Relaxed structures from a DFT study of vanadium (V, which isn't a vacancy) on Li's site in LiNbO3 (R3c)

They can include metastable forms and reference structures, such as a clean host or a free molecule. Learned potentials proposed many of the starting structures, and made any amorphous part.

A periodic cell (15 Li, 16 Nb, 48 O and 1 V atoms, charge +1, net moment 3 μB), relaxed in DD-RSH-CAM with forces of up to 0.13 eV/Å left:
80
Lattice="-5.1376 -8.8986 0 -10.2753 0 0 -5.1376 -2.9662 -9.2559" pbc="T T T"
V -5.136 -2.964 -9.128
Nb -17.92 -10.36 -8.557
Nb -12.881 -10.338 -8.558
Nb -15.423 -5.987 -8.557
Nb -10.272 -5.929 -8.538
O -14.47 -10.611 -7.664
O -9.336 -10.617 -7.702
O -17.357 -8.861 -7.655
O -12.234 -8.865 -7.659
O -14.407 -7.229 -7.659
O -9.257 -7.217 -7.665
O -11.898 -6.177 -7.669
O -6.758 -6.169 -7.667
O -14.797 -4.401 -7.701
O -9.67 -4.409 -7.663
O -11.833 -2.769 -7.662
O -6.687 -2.78 -7.7
Li -10.262 -8.893 -6.984
Li -12.836 -4.457 -6.983
Li -7.714 -4.447 -6.986
Li -15.407 -8.901 -6.906
Nb -12.837 -7.406 -6.218
Nb -7.713 -7.408 -6.219
Nb -10.273 -2.971 -6.219
Nb -5.138 -2.963 -6.177
O -16.019 -10.344 -5.356
O -13.859 -8.698 -5.356
O -8.723 -8.704 -5.356
O -13.455 -5.89 -5.355
O -10.9 -10.346 -5.341
O -16.367 -7.646 -5.345
O -11.221 -7.644 -5.338
O -8.319 -5.887 -5.348
O -11.292 -4.258 -5.346
O -6.139 -4.266 -5.338
O -13.79 -3.181 -5.333
O -8.654 -3.198 -5.347
Li -17.965 -10.354 -4.665
Li -12.865 -10.375 -4.658
Li -15.393 -5.947 -4.663
Li -10.27 -5.924 -4.669
Nb -15.408 -8.894 -3.913
Nb -10.279 -8.883 -3.912
Nb -7.708 -4.459 -3.912
Nb -12.826 -4.445 -3.913
O -11.891 -9.129 -3.034
O -6.761 -9.138 -3.047
O -14.801 -7.377 -3.04
O -9.657 -7.376 -3.024
O -11.835 -5.744 -3.025
O -6.707 -5.737 -3.026
O -9.335 -4.683 -3.03
O -4.188 -4.685 -3.043
O -12.228 -2.939 -3.027
O -7.093 -2.934 -3.037
O -9.261 -1.29 -3.044
O -4.131 -1.288 -3.039
Li -12.847 -7.412 -2.371
Li -7.696 -7.432 -2.373
Li -10.259 -2.959 -2.373
Li -5.135 -2.962 -2.346
Nb -10.274 -5.928 -1.621
Nb -5.114 -5.903 -1.619
Nb -7.697 -1.509 -1.619
Nb -2.601 -1.473 -1.619
O -13.469 -8.872 -0.734
O -8.322 -8.852 -0.738
O -11.286 -7.221 -0.721
O -6.132 -7.225 -0.734
O -13.788 -6.158 -0.724
O -8.659 -6.155 -0.709
O -10.89 -4.413 -0.72
O -5.743 -4.408 -0.727
O -8.724 -2.778 -0.736
O -3.588 -2.766 -0.727
O -11.231 -1.694 -0.727
O -6.09 -1.718 -0.719
Li -7.684 -4.425 -0.03
Li -2.591 -4.434 -0.027
Li -5.127 -0.02 -0.029

A periodic cell (15 Li, 16 Nb, 48 O and 1 V atoms, net moment 2 μB), relaxed in DD-RSH-CAM with forces of up to 0.13 eV/Å left:
80
Lattice="-5.1376 -8.8986 0 -10.2753 0 0 -5.1376 -2.9662 -9.2559" pbc="T T T"
V -5.137 -2.961 -9.133
Nb -17.852 -10.365 -8.587
Nb -12.904 -10.326 -8.559
Nb -15.456 -6.051 -8.597
Nb -10.272 -5.93 -8.534
O -14.483 -10.6 -7.662
O -9.343 -10.628 -7.713
O -12.232 -8.859 -7.661
O -9.278 -7.221 -7.659
O -11.902 -6.168 -7.666
O -14.82 -4.397 -7.713
O -9.663 -4.41 -7.661
O -6.711 -2.771 -7.725
O -17.372 -8.862 -7.625
O -14.402 -7.229 -7.649
O -6.784 -6.159 -7.637
O -11.832 -2.795 -7.635
Li -10.234 -8.941 -6.993
Li -12.882 -4.472 -6.991
Li -7.69 -4.446 -6.975
Li -15.414 -8.904 -6.882
Nb -12.842 -7.407 -6.218
Nb -7.7 -7.408 -6.228
Nb -10.284 -2.973 -6.214
Nb -5.101 -2.969 -6.242
O -10.88 -10.35 -5.38
O -13.86 -8.7 -5.351
O -8.731 -8.697 -5.355
O -13.457 -5.889 -5.354
O -6.149 -4.245 -5.37
O -8.647 -3.176 -5.367
O -16.025 -10.347 -5.348
O -16.367 -7.648 -5.339
O -11.229 -7.631 -5.335
O -8.323 -5.889 -5.35
O -11.271 -4.273 -5.329
O -13.778 -3.202 -5.347
Li -10.25 -5.94 -4.697
Li -17.966 -10.362 -4.638
Li -12.823 -10.379 -4.645
Li -15.403 -5.923 -4.639
Nb -15.408 -8.896 -3.903
Nb -10.268 -8.908 -3.939
Nb -12.826 -4.445 -3.913
Nb -7.692 -4.442 -3.944
O -11.901 -9.145 -3.057
O -9.317 -4.647 -3.078
O -4.123 -1.314 -3.052
O -6.769 -9.126 -3.047
O -14.794 -7.38 -3.032
O -9.658 -7.43 -3.032
O -11.835 -5.744 -3.028
O -6.691 -5.722 -3.048
O -4.189 -4.684 -3.042
O -12.23 -2.936 -3.033
O -7.086 -2.911 -3.038
O -9.282 -1.295 -3.031
Li -12.828 -7.455 -2.324
Li -7.667 -7.419 -2.324
Li -5.139 -2.976 -2.332
Li -10.272 -2.947 -2.309
Nb -10.216 -5.91 -1.704
Nb -5.115 -5.897 -1.614
Nb -7.684 -1.515 -1.626
Nb -2.616 -1.468 -1.617
O -6.146 -7.229 -0.758
O -13.474 -8.872 -0.747
O -8.353 -8.858 -0.735
O -11.354 -7.225 -0.662
O -8.631 -6.164 -0.717
O -13.814 -6.132 -0.701
O -5.759 -4.397 -0.73
O -10.914 -4.337 -0.666
O -8.708 -2.769 -0.729
O -3.588 -2.773 -0.722
O -11.243 -1.667 -0.742
O -6.082 -1.705 -0.715
Li -7.676 -4.418 -0.007
Li -2.567 -4.439 -0.01
Li -5.141 -0.006 -0.007

A periodic cell (15 Li, 16 Nb, 48 O and 1 V atoms, charge -1, net moment 5 μB), relaxed in DD-RSH-CAM with forces of up to 0.35 eV/Å left:
80
Lattice="-5.1376 -8.8986 0 -10.2753 0 0 -5.1376 -2.9662 -9.2559" pbc="T T T"
V -5.139 -2.932 -9.131
Nb -17.845 -10.351 -8.583
Nb -12.893 -10.36 -8.617
Nb -15.461 -6.039 -8.593
Nb -10.246 -5.967 -8.59
O -14.484 -10.589 -7.654
O -9.345 -10.617 -7.711
O -9.264 -7.231 -7.654
O -11.917 -6.165 -7.653
O -14.817 -4.375 -7.718
O -6.7 -2.773 -7.717
O -17.358 -8.851 -7.609
O -12.268 -8.863 -7.636
O -14.427 -7.217 -7.634
O -6.79 -6.145 -7.632
O -9.716 -4.421 -7.592
O -11.853 -2.782 -7.615
Li -10.249 -8.945 -7.004
Li -12.862 -4.478 -7.023
Li -7.709 -4.449 -6.994
Li -15.389 -8.914 -6.873
Nb -12.791 -7.395 -6.273
Nb -10.229 -2.975 -6.269
Nb -7.703 -7.395 -6.218
Nb -5.106 -2.962 -6.242
O -10.882 -10.337 -5.385
O -6.141 -4.246 -5.362
O -8.618 -3.162 -5.362
O -16.015 -10.311 -5.338
O -8.721 -8.7 -5.346
O -13.868 -8.648 -5.313
O -16.376 -7.615 -5.326
O -11.213 -7.622 -5.335
O -13.448 -5.871 -5.344
O -8.331 -5.877 -5.342
O -11.27 -4.184 -5.253
O -13.788 -3.183 -5.34
Li -17.934 -10.374 -4.665
Li -12.809 -10.341 -4.657
Li -10.244 -5.912 -4.685
Li -15.373 -5.938 -4.639
Nb -15.388 -8.932 -3.955
Nb -12.804 -4.485 -3.972
Nb -10.263 -8.898 -3.932
Nb -7.686 -4.428 -3.941
O -11.904 -9.141 -3.063
O -9.32 -4.623 -3.082
O -6.771 -9.122 -3.035
O -14.83 -7.382 -2.998
O -9.642 -7.429 -3.025
O -11.824 -5.758 -3.023
O -6.716 -5.709 -3.039
O -4.208 -4.682 -3.027
O -12.297 -2.944 -2.958
O -7.07 -2.906 -3.031
O -9.275 -1.303 -3.022
O -4.145 -1.306 -3.041
Li -12.838 -7.466 -2.325
Li -7.638 -7.428 -2.316
Li -10.299 -2.951 -2.329
Li -5.114 -2.988 -2.332
Nb -10.215 -5.904 -1.708
Nb -5.065 -5.895 -1.667
Nb -2.555 -1.467 -1.676
Nb -7.691 -1.51 -1.617
O -13.48 -8.859 -0.753
O -8.341 -8.83 -0.723
O -6.154 -7.186 -0.726
O -13.797 -6.125 -0.695
O -8.64 -6.129 -0.71
O -5.749 -4.384 -0.715
O -10.921 -4.317 -0.656
O -8.694 -2.772 -0.713
O -3.598 -2.697 -0.653
O -11.214 -1.658 -0.738
O -6.094 -1.682 -0.702
O -11.352 -7.23 -0.642
Li -10.249 -8.909 -0.039
Li -7.643 -4.439 -0.008
Li -2.568 -4.41 -0.008

A periodic cell (15 Li, 16 Nb, 48 O and 1 V atoms, charge -2), relaxed in DD-RSH-CAM with forces of up to 0.12 eV/Å left:
80
Lattice="-5.1376 -8.8986 0 -10.2753 0 0 -5.1376 -2.9662 -9.2559" pbc="T T T"
Li -17.875 -7.456 -9.251
Li -15.414 -11.759 -9.232
Li -12.928 -7.469 -9.226
V -5.129 -2.968 -8.823
Nb -18.168 -10.519 -8.629
Nb -12.604 -10.48 -8.634
Nb -10.269 -5.93 -8.551
Nb -15.423 -5.691 -8.624
O -12.199 -8.962 -7.665
O -9.258 -7.185 -7.653
O -11.864 -6.196 -7.662
O -6.683 -6.095 -7.665
O -9.695 -4.432 -7.654
O -11.92 -2.748 -7.654
O -14.464 -10.714 -7.627
O -17.431 -8.803 -7.627
O -14.309 -7.186 -7.638
O -9.522 -10.449 -7.539
O -14.543 -4.323 -7.534
O -6.723 -3.033 -7.539
Li -15.388 -8.896 -7.149
Li -10.321 -8.814 -6.892
Li -7.751 -4.538 -6.894
Li -12.729 -4.445 -6.881
Nb -7.635 -7.512 -6.3
Nb -12.954 -7.415 -6.287
Nb -10.215 -2.855 -6.298
Nb -5.127 -2.965 -6.185
O -11.216 -7.682 -5.364
O -8.277 -5.863 -5.366
O -11.321 -4.253 -5.362
O -16.055 -10.33 -5.337
O -13.857 -8.744 -5.348
O -8.701 -8.672 -5.323
O -16.33 -7.627 -5.327
O -13.437 -5.924 -5.322
O -8.686 -3.201 -5.314
O -10.927 -10.357 -5.242
O -6.102 -4.281 -5.223
O -13.773 -3.148 -5.229
Li -7.732 -10.343 -4.654
Li -10.265 -5.933 -4.706
Li -7.704 -1.529 -4.652
Li -15.363 -5.907 -4.634
Nb -10.342 -8.85 -3.965
Nb -7.705 -4.542 -3.965
Nb -12.739 -4.403 -3.959
Nb -15.403 -8.894 -3.924
O -6.766 -9.098 -3.059
O -14.747 -7.393 -3.053
O -9.286 -1.32 -3.057
O -11.917 -9.114 -3.004
O -9.683 -7.383 -3.03
O -6.694 -5.775 -2.996
O -11.819 -5.721 -3.023
O -9.305 -4.705 -3.025
O -4.159 -4.714 -3.035
O -12.183 -2.924 -2.989
O -7.12 -2.936 -3.032
O -4.113 -1.258 -3.033
Li -5.136 -2.971 -2.46
Li -12.793 -7.378 -2.37
Li -7.753 -7.407 -2.384
Li -10.227 -3.041 -2.36
Nb -5.056 -5.884 -1.662
Nb -7.702 -1.56 -1.665
Nb -2.633 -1.441 -1.656
Nb -10.266 -5.935 -1.551
O -13.576 -8.934 -0.752
O -8.357 -8.829 -0.751
O -5.994 -7.308 -0.758
O -8.73 -2.829 -0.759
O -11.298 -7.217 -0.702
O -8.641 -6.196 -0.699
O -13.73 -6.134 -0.741
O -10.861 -4.397 -0.712
O -5.729 -4.441 -0.734
O -3.557 -2.752 -0.737
O -6.114 -1.72 -0.729
O -11.224 -1.539 -0.737

A periodic cell (15 Li, 16 Nb, 48 O and 1 V atoms, charge -2), relaxed in DD-RSH-CAM with forces of up to 0.14 eV/Å left:
80
Lattice="-5.1376 -8.8986 0 -10.2753 0 0 -5.1376 -2.9662 -9.2559" pbc="T T T"
Li -15.377 -11.797 -9.22
Li -17.929 -7.469 -9.23
Li -12.906 -7.42 -9.213
V -5.125 -2.966 -9.011
Nb -17.962 -10.45 -8.609
Nb -12.777 -10.333 -8.606
Nb -15.465 -5.914 -8.604
Nb -10.266 -5.931 -8.525
O -11.877 -6.165 -7.652
O -14.528 -10.672 -7.617
O -9.433 -10.56 -7.593
O -12.179 -8.878 -7.642
O -17.369 -8.78 -7.61
O -14.312 -7.27 -7.626
O -9.27 -7.213 -7.644
O -6.765 -6.119 -7.649
O -9.659 -4.432 -7.643
O -14.69 -4.337 -7.586
O -6.668 -2.897 -7.588
O -11.855 -2.801 -7.645
Li -15.395 -8.898 -7.086
Li -10.28 -8.891 -6.919
Li -7.698 -4.467 -6.922
Li -12.817 -4.437 -6.92
Nb -7.638 -7.483 -6.27
Nb -12.924 -7.428 -6.261
Nb -10.239 -2.875 -6.265
Nb -5.128 -2.968 -6.225
O -11.318 -4.26 -5.352
O -10.897 -10.353 -5.275
O -16.062 -10.337 -5.316
O -13.844 -8.748 -5.323
O -8.694 -8.686 -5.326
O -11.207 -7.676 -5.346
O -16.327 -7.618 -5.312
O -13.454 -5.922 -5.329
O -8.286 -5.865 -5.349
O -6.118 -4.262 -5.265
O -13.782 -3.17 -5.266
O -8.671 -3.188 -5.32
Li -10.267 -5.933 -4.709
Li -7.74 -10.361 -4.642
Li -15.373 -5.892 -4.631
Li -7.682 -1.526 -4.641
Nb -10.312 -8.865 -3.96
Nb -7.71 -4.512 -3.958
Nb -12.77 -4.421 -3.958
Nb -15.403 -8.897 -3.911
O -11.893 -9.119 -3.01
O -6.76 -9.112 -3.043
O -14.766 -7.392 -3.037
O -9.646 -7.377 -3.045
O -11.833 -5.753 -3.043
O -6.7 -5.749 -3.006
O -9.328 -4.668 -3.041
O -4.175 -4.71 -3.046
O -12.209 -2.94 -3.001
O -7.106 -2.928 -3.04
O -9.275 -1.308 -3.038
O -4.11 -1.272 -3.04
Li -12.812 -7.408 -2.353
Li -7.714 -7.404 -2.359
Li -5.13 -2.969 -2.441
Li -10.257 -3 -2.337
Nb -10.265 -5.936 -1.62
Nb -5.078 -5.889 -1.634
Nb -7.69 -1.546 -1.637
Nb -2.62 -1.454 -1.627
O -13.507 -8.908 -0.76
O -6.065 -7.257 -0.767
O -11.232 -1.625 -0.753
O -8.343 -8.834 -0.735
O -11.231 -7.238 -0.723
O -13.745 -6.153 -0.731
O -8.657 -6.117 -0.723
O -10.919 -4.447 -0.731
O -5.728 -4.428 -0.717
O -8.729 -2.809 -0.741
O -3.572 -2.758 -0.723
O -6.1 -1.723 -0.713

A periodic cell (15 Li, 16 Nb, 48 O and 1 V atoms, net moment 4 μB), relaxed in DD-RSH-CAM with forces of up to 0.17 eV/Å left:
80
Lattice="-5.1376 -8.8986 0 -10.2753 0 0 -5.1376 -2.9662 -9.2559" pbc="T T T"
V -5.138 -2.958 -9.133
Nb -17.852 -10.363 -8.587
Nb -12.904 -10.326 -8.559
Nb -15.461 -6.051 -8.598
Nb -10.271 -5.928 -8.536
O -14.482 -10.597 -7.659
O -9.345 -10.63 -7.716
O -12.236 -8.858 -7.66
O -9.275 -7.22 -7.66
O -11.902 -6.17 -7.667
O -14.82 -4.395 -7.718
O -9.663 -4.411 -7.659
O -6.709 -2.772 -7.729
O -17.368 -8.862 -7.622
O -14.406 -7.228 -7.647
O -6.786 -6.157 -7.635
O -11.83 -2.795 -7.633
Li -10.231 -8.941 -6.987
Li -12.883 -4.47 -7.001
Li -7.69 -4.44 -6.978
Li -15.414 -8.902 -6.879
Nb -12.841 -7.407 -6.218
Nb -7.701 -7.407 -6.225
Nb -10.284 -2.974 -6.215
Nb -5.1 -2.97 -6.246
O -10.879 -10.349 -5.385
O -13.862 -8.701 -5.351
O -8.729 -8.702 -5.358
O -13.458 -5.891 -5.353
O -6.15 -4.247 -5.374
O -8.645 -3.178 -5.366
O -16.025 -10.349 -5.347
O -16.365 -7.648 -5.337
O -11.229 -7.634 -5.335
O -8.325 -5.89 -5.346
O -11.27 -4.271 -5.327
O -13.777 -3.206 -5.349
Li -10.253 -5.94 -4.685
Li -17.969 -10.361 -4.643
Li -12.822 -10.375 -4.648
Li -15.405 -5.923 -4.638
Nb -15.407 -8.896 -3.902
Nb -10.268 -8.911 -3.939
Nb -12.826 -4.446 -3.912
Nb -7.691 -4.438 -3.947
O -11.9 -9.147 -3.061
O -6.691 -5.717 -3.051
O -9.317 -4.642 -3.078
O -4.12 -1.318 -3.054
O -6.767 -9.129 -3.044
O -14.797 -7.38 -3.029
O -9.652 -7.432 -3.032
O -11.833 -5.748 -3.027
O -4.188 -4.684 -3.043
O -12.231 -2.939 -3.033
O -7.081 -2.909 -3.042
O -9.28 -1.295 -3.029
Li -12.82 -7.455 -2.309
Li -7.665 -7.415 -2.328
Li -5.139 -2.974 -2.328
Li -10.276 -2.944 -2.31
Nb -10.216 -5.911 -1.705
Nb -5.114 -5.899 -1.613
Nb -7.688 -1.513 -1.624
Nb -2.613 -1.467 -1.617
O -13.479 -8.872 -0.751
O -6.146 -7.229 -0.76
O -8.352 -8.861 -0.735
O -11.361 -7.23 -0.661
O -8.63 -6.165 -0.719
O -13.816 -6.133 -0.699
O -5.759 -4.398 -0.73
O -10.915 -4.334 -0.661
O -8.704 -2.773 -0.728
O -3.588 -2.773 -0.723
O -11.24 -1.667 -0.743
O -6.083 -1.706 -0.714
Li -10.285 -8.899 -0.016
Li -7.678 -4.421 -0.006
Li -2.572 -4.438 -0.007

A periodic cell (15 Li, 16 Nb, 48 O and 1 V atoms, charge -2, net moment 4 μB), relaxed in DD-RSH-CAM with forces of up to 0.13 eV/Å left:
80
Lattice="-5.1376 -8.8986 0 -10.2753 0 0 -5.1376 -2.9662 -9.2559" pbc="T T T"
V -5.136 -2.95 -9.094
Nb -15.393 -6.029 -8.658
Nb -17.898 -10.418 -8.632
Nb -12.876 -10.363 -8.616
Nb -10.266 -5.96 -8.591
O -14.478 -10.589 -7.653
O -9.364 -10.605 -7.665
O -14.405 -7.241 -7.657
O -9.28 -7.229 -7.66
O -6.765 -6.168 -7.652
O -6.713 -2.79 -7.698
O -17.424 -8.89 -7.579
O -12.256 -8.879 -7.625
O -11.915 -6.16 -7.649
O -14.842 -4.387 -7.645
O -9.703 -4.429 -7.601
O -11.833 -2.797 -7.647
Li -10.252 -8.911 -6.996
Li -12.857 -4.471 -7.014
Li -7.711 -4.484 -7.001
Li -15.425 -8.916 -6.948
Nb -12.822 -7.409 -6.275
Nb -7.644 -7.411 -6.318
Nb -10.237 -2.97 -6.274
Nb -5.09 -2.968 -6.241
O -8.64 -3.171 -5.353
O -16.031 -10.331 -5.34
O -10.908 -10.337 -5.339
O -13.858 -8.667 -5.308
O -8.735 -8.623 -5.27
O -16.344 -7.638 -5.344
O -11.231 -7.624 -5.338
O -13.465 -5.878 -5.346
O -8.324 -5.868 -5.343
O -11.275 -4.199 -5.271
O -6.133 -4.212 -5.279
O -13.771 -3.168 -5.328
Li -12.832 -10.373 -4.665
Li -17.956 -10.339 -4.69
Li -15.385 -5.944 -4.672
Li -10.236 -5.931 -4.694
Nb -15.404 -8.922 -3.96
Nb -10.241 -8.932 -4
Nb -12.811 -4.485 -3.971
Nb -7.691 -4.514 -3.997
O -11.917 -9.138 -3.02
O -6.773 -9.122 -3.035
O -14.825 -7.395 -3
O -11.852 -5.765 -3.017
O -6.709 -5.762 -3.029
O -9.349 -4.683 -3.027
O -4.212 -4.676 -3.017
O -7.146 -2.958 -2.967
O -9.287 -1.302 -3.036
O -4.132 -1.314 -3.036
O -9.717 -7.414 -2.944
O -12.275 -2.956 -2.95
Li -12.844 -7.449 -2.365
Li -7.709 -7.449 -2.38
Li -10.249 -2.988 -2.372
Li -5.15 -2.986 -2.367
Nb -10.219 -5.934 -1.712
Nb -5.082 -5.893 -1.676
Nb -7.633 -1.498 -1.712
Nb -2.57 -1.492 -1.673
O -13.476 -8.84 -0.717
O -8.336 -8.847 -0.724
O -6.136 -7.196 -0.688
O -13.794 -6.14 -0.717
O -8.632 -6.142 -0.715
O -10.899 -4.381 -0.702
O -5.761 -4.4 -0.705
O -8.736 -2.709 -0.668
O -3.587 -2.723 -0.66
O -11.226 -1.665 -0.724
O -6.074 -1.705 -0.713
O -11.294 -7.146 -0.617
Li -7.684 -4.412 -0.052
Li -10.252 -8.899 -0.05
Li -12.823 -4.449 -0.032

A periodic cell (15 Li, 16 Nb, 48 O and 1 V atoms, charge -1, net moment 1 μB), relaxed in DD-RSH-CAM with forces of up to 0.13 eV/Å left:
80
Lattice="-5.1376 -8.8986 0 -10.2753 0 0 -5.1376 -2.9662 -9.2559" pbc="T T T"
Li -15.377 -11.798 -9.229
V -5.149 -2.95 -9.071
Nb -17.907 -10.395 -8.593
Nb -12.805 -10.306 -8.61
Nb -15.396 -6.018 -8.608
Nb -10.272 -5.92 -8.532
O -9.355 -10.584 -7.685
O -14.395 -7.25 -7.662
O -9.268 -7.216 -7.66
O -11.903 -6.169 -7.675
O -14.799 -4.413 -7.669
O -11.858 -2.791 -7.65
O -14.533 -10.677 -7.616
O -17.399 -8.874 -7.594
O -12.187 -8.852 -7.635
O -6.752 -6.157 -7.636
O -9.657 -4.439 -7.632
O -6.653 -2.853 -7.598
Li -15.394 -8.942 -6.975
Li -10.234 -8.891 -6.97
Li -7.695 -4.444 -6.973
Li -12.845 -4.446 -6.949
Nb -7.658 -7.392 -6.272
Nb -10.232 -2.889 -6.252
Nb -12.839 -7.42 -6.222
Nb -5.172 -2.967 -6.23
O -13.468 -5.905 -5.369
O -11.307 -4.249 -5.353
O -16.047 -10.324 -5.322
O -10.896 -10.34 -5.313
O -13.852 -8.713 -5.349
O -8.736 -8.635 -5.293
O -16.35 -7.628 -5.333
O -11.23 -7.623 -5.318
O -8.319 -5.867 -5.326
O -6.129 -4.245 -5.266
O -13.788 -3.187 -5.344
O -8.657 -3.172 -5.312
Li -7.713 -10.347 -4.677
Li -10.277 -5.894 -4.708
Li -15.37 -5.907 -4.638
Li -7.697 -1.487 -4.636
Nb -10.245 -8.9 -3.953
Nb -12.795 -4.403 -3.968
Nb -15.413 -8.883 -3.909
Nb -7.707 -4.487 -3.949
O -4.186 -4.681 -3.065
O -11.899 -9.122 -3.013
O -6.762 -9.107 -3.029
O -14.778 -7.365 -3.048
O -9.693 -7.398 -2.955
O -11.854 -5.723 -3.046
O -6.713 -5.739 -3.02
O -9.347 -4.656 -3.014
O -12.226 -2.915 -3.023
O -7.127 -2.923 -2.987
O -9.278 -1.275 -3.031
O -4.117 -1.297 -3.033
Li -12.826 -7.397 -2.366
Li -7.688 -7.417 -2.354
Li -5.141 -2.979 -2.381
Li -10.242 -2.953 -2.341
Nb -10.236 -5.906 -1.681
Nb -7.65 -1.486 -1.658
Nb -5.083 -5.878 -1.64
Nb -2.596 -1.467 -1.611
O -6.097 -7.225 -0.782
O -13.486 -8.844 -0.722
O -8.326 -8.846 -0.732
O -11.32 -7.156 -0.65
O -13.781 -6.112 -0.719
O -8.69 -6.104 -0.7
O -10.911 -4.359 -0.697
O -5.744 -4.396 -0.737
O -3.574 -2.762 -0.716
O -8.723 -2.728 -0.7
O -11.231 -1.662 -0.72
O -6.076 -1.691 -0.7
Li -12.824 -4.45 -0.024
Li -7.682 -4.41 -0.024

A periodic cell (16 Li, 16 Nb and 48 O atoms), relaxed in DD-RSH-CAM with forces of up to 0.12 eV/Å left:
80
Lattice="-5.1376 -8.8986 0 -10.2753 0 0 -5.1376 -2.9662 -9.2559" pbc="T T T"
Li -15.4 -11.833 -9.241
Li -17.964 -7.434 -9.247
Li -12.873 -7.413 -9.237
Nb -17.983 -10.379 -8.54
Nb -12.839 -10.382 -8.54
Nb -15.41 -5.927 -8.541
Nb -10.272 -5.931 -8.542
O -14.469 -10.623 -7.673
O -9.325 -10.619 -7.661
O -17.369 -8.86 -7.67
O -12.234 -8.867 -7.656
O -14.399 -7.223 -7.671
O -9.268 -7.22 -7.655
O -11.894 -6.17 -7.661
O -6.756 -6.168 -7.66
O -14.803 -4.416 -7.657
O -9.664 -4.419 -7.654
O -11.836 -2.771 -7.658
O -6.697 -2.769 -7.657
Li -15.406 -8.897 -7
Li -10.289 -8.879 -6.933
Li -7.714 -4.475 -6.935
Li -12.814 -4.445 -6.935
Nb -12.845 -7.415 -6.225
Nb -7.706 -7.412 -6.225
Nb -10.277 -2.962 -6.225
Nb -5.139 -2.963 -6.222
O -8.316 -5.89 -5.356
O -11.296 -4.257 -5.357
O -16.024 -10.35 -5.347
O -10.888 -10.347 -5.345
O -13.857 -8.701 -5.349
O -8.717 -8.702 -5.348
O -16.369 -7.648 -5.339
O -11.223 -7.649 -5.348
O -13.456 -5.899 -5.349
O -6.148 -4.254 -5.345
O -13.798 -3.195 -5.337
O -8.662 -3.197 -5.34
Li -10.275 -5.93 -4.662
Li -7.721 -10.373 -4.627
Li -15.397 -5.911 -4.623
Li -7.699 -1.498 -4.626
Nb -15.41 -8.897 -3.911
Nb -10.274 -8.897 -3.908
Nb -12.841 -4.446 -3.908
Nb -7.704 -4.446 -3.907
O -11.894 -9.13 -3.032
O -6.758 -9.138 -3.037
O -14.803 -7.382 -3.033
O -9.658 -7.384 -3.034
O -11.839 -5.741 -3.035
O -6.702 -5.739 -3.03
O -9.327 -4.68 -3.037
O -4.194 -4.69 -3.04
O -12.23 -2.937 -3.027
O -7.093 -2.928 -3.035
O -9.263 -1.288 -3.034
O -4.126 -1.292 -3.034
Li -5.135 -2.967 -2.353
Li -12.846 -7.416 -2.326
Li -7.7 -7.42 -2.328
Li -10.266 -2.967 -2.321
Nb -10.276 -5.93 -1.598
Nb -5.14 -5.929 -1.594
Nb -7.707 -1.479 -1.594
Nb -2.569 -1.482 -1.593
O -13.457 -8.859 -0.721
O -8.317 -8.864 -0.723
O -11.283 -7.222 -0.721
O -6.155 -7.224 -0.721
O -13.798 -6.166 -0.716
O -8.662 -6.158 -0.712
O -10.89 -4.417 -0.722
O -5.747 -4.416 -0.718
O -8.722 -2.769 -0.725
O -3.581 -2.771 -0.718
O -11.224 -1.713 -0.711
O -6.093 -1.715 -0.709
Li -15.411 -8.894 -0.02
